crystal  symmetry  experiment  functional  result
MoIrBe intermetallic  Pnma  -  DFT-r2SCAN  net moment 0.0 μB/atom
Li₃Sc₂Zr₂S₈ (lithium scandium zirconium sulfide)  P-3m1  -  DFT-r2SCAN  density 3.20 g/cm³; energy above competing phases 10 meV/atom; cohesive energy 5.10 eV/atom; states at Fermi level 0.22 per eV per atom
KMn₄AsSe₃  Pmc2₁  -  DFT-r2SCAN  density 4.08 g/cm³; cohesive energy 3.53 eV/atom
ferroelectric CsH₂AsO₄  -  -  DFT-PBEsol  net moment 0.0 μB/atom
LuCuS2  R-3m  -  HSEsol  energy of formation -1.4 eV/atom
CaGa₂S₄ (calcium gallium sulfide)  I-4  CaGa2S4 (P21/c): volume 22.55 Å³/atom (270 K, diffraction)  vdW-DF3-opt2  volume 22 Å³/atom
CoTaO₄ (cobalt tantalum oxide)  I4₁md  -  DFT-HSE06  theoretical least direct gap 3.57 eV
YAgSe₂ (yttrium silver selenide)  P2₁2₁2₁  density 5.79 g/cm³ (orthorhombic, AgErSe2 type, X-ray density)  DFT-r2SCAN  density 5.91 g/cm³; energy above competing phases 9 meV/atom; cohesive energy 4.44 eV/atom
V₂MoO₆ (vanadium molybdenum oxide)  P2₁/c  -  r2SCAN+U  density 5.20 g/cm³; energy above competing phases 0 meV/atom
Ca2PtRhO6  C2/m  -  DFT-r2SCAN  largest atomic moment 0.47 μB; magnetisation 0.00 T; lead of parallel spins over the best other order -10 meV per magnetic atom
SrCa4Sb4  Cmce  -  r2SCAN+rVV10  density 4.31 g/cm³; cohesive energy 3.62 eV/atom
Na₃Mo₂Br₉ (sodium molybdenum bromide)  P1  -  r2SCAN+rVV10  energy of formation -1.2 eV/atom
MgZn₂P₂ (magnesium zinc phosphide)  I4₁/acd  -  HSEsol  net moment 0.0 μB/atom
orthorhombic AgInS₂  -  -  DFT-r2SCAN  electron mass in the lightest direction 0.14 mₑ; electron mass in the heaviest direction 0.16 mₑ; density-of-states mass of the electrons 0.14 mₑ; electrons' distance to the next band at their edge 1.44 eV; electrons' least distance to the next band, among the states near their edge 1.34 eV; hole mass in the lightest direction 0.63 mₑ
K3P11  Pbcn  -  DFT-HSE06  theoretical band gap 2.8 eV
zircon (ZrSiO₄)  -  -  DFT-HSE06  net moment 0.0 μB/atom